With PET-OMat-S (machine-learned potential), we obtain for beta-GaN (-1.2% biaxial strain parallel to (110)) a volume of 12 Å³/atom. When unstrained GaN (P63mc) is measured, the volume is 11.52 Å³/atom (diffraction).
With PBE+D3(BJ), we obtain for SnSi5C4Ge2 (P3m1) (+3% biaxial strain in the (10-10) plane) a density of states within about 0.4 eV of the Fermi level of 0.209 states/eV per atom.